La3MgO4N (space group P4/mmm) was studied in hybrid DFT (HSE06), where its enthalpy of formation equals -2.80 eV/atom.
Sr2La2P3H (space group P4/mmm) was studied in hybrid DFT (HSE06), where its enthalpy of formation equals -1.28 eV/atom.
Mg2RhH6 (space group Fm-3m) was studied in r2SCAN+rVV10, where its enthalpy of formation equals -0.28 eV/atom.
Within r2SCAN+rVV10, Na2RhH3 (space group Immm) is found to have an enthalpy of formation of -0.28 eV/atom.
Ag2HgO2 (space group C2/c) was studied in DFT (r2SCAN), where its enthalpy of formation equals -0.22 eV/atom.
palladium monosulfide (PdS) (space group P42/mmc) was studied in DFT (r2SCAN), where its enthalpy of formation equals -0.46 eV/atom. When PdS (P42/m) is measured, the formation enthalpy is -75 kJ/mol (298 K, thermochemical tables).
Zr3Pb (space group Cmcm) was studied in DFT (r2SCAN), where its enthalpy of formation equals -0.23 eV/atom.
Within r2SCAN+rVV10, InSn8 (space group Ima2) (spin polarisation off) is found to have an enthalpy of formation of 0.08 eV/atom.
barium metagermanate (BaGeO3) (space group P-1) was studied in r2SCAN+rVV10, where its enthalpy of formation equals -2.49 eV/atom.
Within r2SCAN+rVV10, inverse perovskite barium lithium hydride is found to have an enthalpy of formation of -0.65 eV/atom.
SrAlGe (space group P63/mmc) was studied in DFT (PBEsol), where its enthalpy of formation equals -0.50 eV/atom.
LiAlTe2 (space group I-42d) was studied in DFT (r2SCAN), where its enthalpy of formation equals -0.85 eV/atom.